DFT results

formula, symmetry, system, method, remark, result, expt.
GaCu2BTe3Se, P1, -, hybrid DFT (HSE06), -, theoretical band gap 1.57 eV, -
GaTlLi2Te4, I-4, -2% strain applied along the [001] axis, PET-OMat-S (machine-learned potential), -, volume 32.9 Å³/atom, -
CoKO2, P4/nmm, +2% biaxial strain parallel to (001), DFT (r2SCAN), not the ground state, volume 14.7 Å³/atom, unstrained CoKO2 (P4/nmm): volume = 14.36 Å³/atom (diffraction)
AuAg2Mg3Ca6, Cmmm, -, DFT (r2SCAN), -, volume 27.7 Å³/atom, -
AuRb5I4, I4/mmm, fixed Cs5AuI4 cell, r2SCAN+D3(BJ), -, theoretical band gap 3.36 eV, -
magnesium dicarbide, C2/m, -, PET-OMAD-S (machine-learned potential), -, volume 11.9 Å³/atom, -
BiSb3Se6, Pm, -, rVV10, -, formation energy -0.29 eV/atom, -
Co2TaSi3, P-4m2, -, PET-OMat-S (machine-learned potential), -, shear modulus (Hill average) 49.24 GPa; Young's modulus (Hill average) 135.3 GPa; elastic constant C11 278.0 GPa; elastic constant C12 120.2 GPa; elastic constant C13 134.5 GPa; elastic constant C33 273.9 GPa, -